DFT results

r²SCAN predicts that V2ZnB2 (Cmmm) has a cell volume per atom of 10.0 Å^3/atom.

r²SCAN gives Bi₂ZnZrO₆ (#146) a cell volume per atom of 13.8 Å^3/atom.

r²SCAN gives PdP₂ (#65) a cell volume per atom of 17.6 Å^3/atom.

r2SCAN+D4 gives NbTe₄I (#2) a cell volume per atom of 34.3 Å^3/atom.

GGA-PBEsol gives Sc2NS (R-3m) a cell volume per atom of 13.9 Å^3/atom.

r²SCAN predicts that LiNiIn2 (Fm-3m) has a cell volume per atom of 16.1 Å^3/atom.

r2SCAN+rVV10 gives RhIrTe₂ (#164) a cell volume per atom of 19.9 Å^3/atom.

r²SCAN predicts that GeSiO₄ (#65) has a cell volume per atom of 8.5 Å^3/atom.

r²SCAN gives Mg2RhPd (Fm-3m) a cell volume per atom of 15.1 Å^3/atom.

r2SCAN+rVV10 gives Sb2SiS2F6 (C2) a cell volume per atom of 18.4 Å^3/atom.

HSE gives MgHgO₂ (#166) a cell volume per atom of 13.4 Å^3/atom.

r²SCAN predicts that LaSi (#63) has a cell volume per atom of 25.8 Å^3/atom. As measured, LaSi (Pnma) has a volume of 25.16 Å³/atom (diffraction).